Simulation summary

| Crystal | Space group | System | Method | Remark | Volume [Å³/atom] | measured |
|---|---|---|---|---|---|---|
| InSb | - | -1.2% uniaxial strain along [001] | DFT-PBEsol | - | 34.5 | unstrained InSb (F-43m): volume 33.85 Å³/atom (diffraction) |
| Mg$_7$BaO$_8$ | P-6m2 | - | DFT-PBEsol | - | 11.1 | - |
| Al$_2$Ni$_3$PdHf$_2$ | P-4m2 | - | PET-OMat-S (machine-learned potential) | - | 14.7 | - |
| BiCa$_4$Te$_2$Br | I4/mmm | at 1 GPa | MACE-MPA-0 (machine-learned potential) | - | 31.9 | - |
| B$_3$AlP$_3$As | Amm2 | - | rSCAN | - | 14.3 | - |
| VGaO$_4$ | Cmcm | - | PET-MAD-S 1.6+D3(BJ) (machine-learned potential) | - | 11.4 | - |
| SnGeSSe | R3m | at 0.5 GPa | SCAN+rVV10 | - | 23.6 | - |
| BiSb3O2Se4 | Cm | - | DFT-PBEsol | - | 22.9 | - |
| Ga$_2$AgLiS$_4$ | I-4 | - | DFT-PBEsol | - | 20.3 | - |
| SnAg$_2$MgSSe$_3$ | Cm | - | DFT-PBEsol | - | 25.8 | - |
| Al$_2$GaP$_3$ | P3m1 | - | PET-OMAD-S+D3(BJ) (machine-learned potential) | - | 19.8 | - |
| stannite-type SnCdCu$_2$S$_4$ | - | at 3 GPa | DFT (LDA) | - | 19.5 | - |
| AlB$_2$N$_3$ | P3m1 | at 4.5 GPa | PET-OMAD-S (machine-learned potential) | - | 7.3 | - |
| ThSi2-type YSi2 | I41/amd | - | PET-OMat-S (machine-learned potential) | - | 19.3 | YSi2 (P6/mmm): volume 17.53 Å³/atom (diffraction) |
| ZnBr$_3$ | C2 | - | WC | - | 32.7 | - |
| BiSnInPd$_3$ | R3 | - | DFT (r2SCAN) | - | 20.7 | - |
| SrNbNiAs2 | I-4m2 | - | DFT-PBEsol | - | 20.1 | - |
| ordered Hf$_{0.5}$Ti$_{1.5}$Si | P-3m1 | - | DFT-PBEsol | - | 15.5 | - |
| Au$_3$Ba | R-3m | - | hybrid DFT (HSE06) | - | 26.7 | - |
| Zn$_2$Hg$_2$MgSe$_5$ | I-4m2 | - | hybrid DFT (HSE06) | - | 26.2 | - |
| CaSb$_2$ | P2$_1$/m | - | hybrid DFT (HSE06) | doubtful: it relaxed to a cell whose proportions differ from the given one's by over 8% | 29.3 | - |
| Mg$_2$BaSi$_2$ | I4/mmm | - | vdW-DF | - | 25.0 | volume 23.98 Å³/atom (diffraction) |
| Ti$_2$CaN$_3$ | Immm | - | MACE-MPA-0 (machine-learned potential) | - | 12.0 | - |
| CdPbSSe | P3m1 | - | TM | - | 27.9 | - |